With r2SCAN, we obtain for the V-Fe-Ni compound VFeNi₄ in Cmmm (lattice fixed to that of VFePd₄) a magnetization M of 0.41 μB per atom.
Calculations on calcium zinc oxide (CaZn₂O₃) in P3m1 (at 3 gigapascals) with LDA (remark: doubtful) yield a hole effective mass (harmonic mean over directions) of 1.161 m₀.
With SCAN, we obtain for BaHfN₂O₈ in P-3m1 a median photon energy hν for optical transitions of 10.30 eV.
Calculations on lithium scandium aluminum oxide (Li₂ScAlO₄) in R-3m with r2SCAN yield a hole effective mass (harmonic mean over directions) of 1.100 m₀.
With TASK, we obtain for B1 ZnO (uniaxial [111] strain of -1%) a computed Eg^dir of 3.851 eV. Measurements on unstrained ZnO (P63mc) find a band gap of 3.4 eV.
Calculations on the Mg-Ni compound MgNi₅ in P-62m with WC yield a N(E) within ~0.2 eV of EF of 1.389 states/eV per atom, a degree of spin polarisation around EF of -64.18 % and a maximum local spin moment of 0.445 Bohr magnetons.
Calculations on Pb₂Hg₃SSe₄ in R3m with MACE-MPA-0 (machine-learned potential) yield a softest optical mode frequency at q = 0 (negative if unstable) of 10.33 cm⁻¹.
Calculations on C3H5N3O8 in Cmc21 (-1.5% biaxial strain in the (001) plane) with r2SCAN+D3(BJ) yield a volume per atom of 9.8 Å^3/atom. In experiments on unstrained C3H5N3O8 (Cmc21), the volume is 10.48 Å³/atom (293 K, diffraction).
With r2SCAN, we obtain for Ag₂FeCuP₂O₈ in P-4 (lattice fixed to that of Ag₂FeCuAs₂O₈) a second-order elastic constant C13 of 35.73 GPa, a second-order elastic constant C33 of 34.41 GPa, a second-order elastic constant C44 of 24.47 GPa, a maximum local spin moment of 3.655 Bohr magnetons, a VRH Poisson's ratio of 0.278 and a longitudinal sound speed in the polycrystalline material of 4.244 km s⁻¹.
Calculations on ordered SnS₀.₅Te₀.₅ in Amm2 (lattice fixed to that of Pb₂STe) with LDA (remark: doubtful: the gap is so narrow that the bands may be crossed or inverted) yield a computed Eg^dir of 0.488 eV.
With rVV10, we obtain for lanthanum platinum aluminum silicide (La₂Pt₄Al₃Si) in P-4m2 a N(E) within ~0.2 eV of EF of 0.578 states/eV per atom.
With rVV10, we obtain for the Ca-Pd-Cu-Zn compound Ca₄PdCuZn₂ in P-6m2 (remark: without LO-TO splitting) a highest phonon wavenumber at q = 0 (without LO–TO splitting) of 208 cm⁻¹.
With PET-OMAD-S (machine-learned potential), we obtain for Hf5As4 in I4/m a bulk modulus of 82 GPa.
With r2SCAN, we obtain for calcium bismuth oxide (Ca₄Bi₂O) in I4/mmm (under biaxial strain of +1.5% in the (100) plane) a computed band-gap energy of 1.13 eV.
With r2SCAN, we obtain for γ′-Ni3Al in Pm-3m a N(E) within ~0.2 eV of EF of 0.584 states/eV per atom, a mean magnitude of the group velocity on the Fermi surface of 3.102 10⁵ m/s, a degree of spin polarisation around EF of -63.89 %, a modulus of rigidity (Hill average) of 99.81 GPa, a Young's modulus (Voigt–Reuss–Hill average) of 256.9 GPa and a second-order elastic constant C11 of 272.9 GPa. In experiments on it, the shear modulus is 77 GPa (γ', polycrystalline average), the Young's modulus is 200 GPa (L1_2, 298 K) and the C11 is 227 GPa (γ').
With MACE-MPA-0 (machine-learned potential), we obtain for ordered NbAl₀.₅Ga₀.₅ in Fdd2 a volume per atom of 16.6 Å^3/atom.
Calculations on hafnium vanadium tin sulfide (HfV₂SnS₈) in P2/m with r2SCAN+D3(BJ) yield a N(E) within ~0.4 eV of EF of 0.378 states/eV per atom, a degree of spin polarisation around EF of 79.42 % and a maximum local spin moment of 1.234 Bohr magnetons.
Calculations on Se₇O₆F₃₀ in R-3 with rVV10 yield a modulus of rigidity (Hill average) of 7.60 GPa, a Young's modulus (Voigt–Reuss–Hill average) of 19.26 GPa, a second-order elastic constant C11 of 24.25 GPa, a second-order elastic constant C12 of 7.56 GPa and a second-order elastic constant C13 of 5.13 GPa.
Calculations on BaSrGe4O6 in Amm2 with TASK yield a hole effective mass (harmonic mean over directions) of 0.577 m₀.
With GW (G₀W₀@PBE), we obtain for ordered Ga₀.₅Al₀.₅P₀.₅As₀.₅ in P3m1 a computed Eg^dir of 1.743 eV.
With r2SCAN-L, we obtain for WPt5Pd2 in Fmmm a N(E) within ~0.2 eV of EF of 0.846 states/eV per atom.
With HSE06, we obtain for Mg₃TeSe₂ in Immm a volume per atom of 22.2 Å^3/atom.
With HSE06+D3, we obtain for C6H18SSi2 in C2/c (at 6 GPa) a conduction-band effective mass of 0.67 m₀.
With PET-OMat-S (machine-learned potential), we obtain for cobalt bismuth oxide (Co₂BiO₆) in P-31m a volume per atom of 10.9 Å^3/atom.
Calculations on ordered SbGaS₂.₅Se₀.₅ in C2 with SCAN yield an E_f of -0.41 eV/atom.
With r2SCAN, we obtain for WMoRu5Ag in Amm2 (+2.4% biaxial strain in the (001) plane) a unit-cell parameter a of 4.488 Å, a b lattice parameter of 5.669 Å, a c-axis length of 9.306 Å, a density ρ of 12.53 g/cc, a mean nearest-neighbour (NN) spacing of 2.675 Å and a d_min(Ru–first shell) of 2.626 Å.
Calculations on YNb2Al4 in I4/mmm with optB88-vdW yield a N(E) within ~0.2 eV of EF of 0.551 states/eV per atom.
With PBEsol, we obtain for Cs3AuGe4 in Pmmn (-1.5% uniaxial strain along [010]) a strain-induced change in total energy of 0.545 meV per atom and a uniaxial stress (tension positive) of -0.321 GPa.
With SevenNet-0 (machine-learned potential), we obtain for iridium aluminum oxide (IrAlO₄) in I4₁md a volume per atom of 10.1 Å^3/atom.
Calculations on AgNi4Sn in F-43m with PBEsol (remark: without LO-TO splitting) yield a highest phonon wavenumber at q = 0 (without LO–TO splitting) of 359 cm⁻¹.
Calculations on the Ti-Ni-Ga compound TiNi₄Ga₃ in I4/mmm with r2SCAN yield a density ρ of 8.375 g/cc, a mean nearest-neighbour (NN) spacing of 2.502 Å, a unit-cell parameter a of 4.121 Å, a c-axis length of 11.48 Å and a first-shell ⟨d⟩ at the Ga site of 2.638 Å.
Calculations on the Y-Au-In compound Y₅AuIn₄ in P4/mmm with HSE06 yield a N(E) within ~0.2 eV of EF of 0.357 states/eV per atom.